Simulation summary

* eta-Ni$_{6}$Mo$_{6}$C: r2SCAN cell volume per atom 12 A^3/atom
* orthorhombic Rb$_{2}$TlB$_{3}$F$_{12}$ (space group Imm2): PBE cell volume per atom 18 A^3/atom
* cubic VUF$_{6}$ (space group Fm-3m): r2SCAN+U cell volume per atom 19 A^3/atom
* orthorhombic Fe$_{2}$OCl$_{4}$ (space group Cmc2$_{1}$): r2SCAN+U+rVV10 cell volume per atom 21 A^3/atom
* LaTe2 (space group P-62m): PBE cell volume per atom 33 A^3/atom; vs measured: LaTe2 (P4/nmm): volume = 31.74 Å³/atom (diffraction)
* orthorhombic OsNiB (space group Pnma): r2SCAN cell volume per atom 10 A^3/atom
* Ba4Mn2Nb2O11 (space group C2/m): r2SCAN+U cell volume per atom 15 A^3/atom
* Li2TlBO3 (space group P-1): r2SCAN cell volume per atom 14 A^3/atom
* orthorhombic OsCoO$_{4}$ (space group Cmmm): r2SCAN cell volume per atom 10 A^3/atom
* orthorhombic FeSrN (space group Cmcm): r2SCAN cell volume per atom 20 A^3/atom
* LiAlSiO4 (space group Pc): r2SCAN cell volume per atom 11 A^3/atom; vs measured: LiAlSiO4 (Pna21): volume = 11.54 Å³/atom (diffraction)
* monoclinic EuCa$_{3}$N$_{2}$H$_{2}$ (space group Pm): r2SCAN cell volume per atom 16 A^3/atom
* CrAsTe3 (space group Pmc21): r2SCAN+rVV10 cell volume per atom 28 A^3/atom
* monoclinic TaMn$_{2}$As$_{2}$F$_{3}$ (space group C2): PBE0 cell volume per atom 19 A^3/atom
* rhombohedral CsSbF$_{6}$ (space group R-3): r2SCANh cell volume per atom 18 A^3/atom; vs measured: volume = 18.62 Å³/atom (diffraction)
* tetragonal Ni$_{2}$CaSi$_{3}$ (space group P4mm): r2SCAN cell volume per atom 15 A^3/atom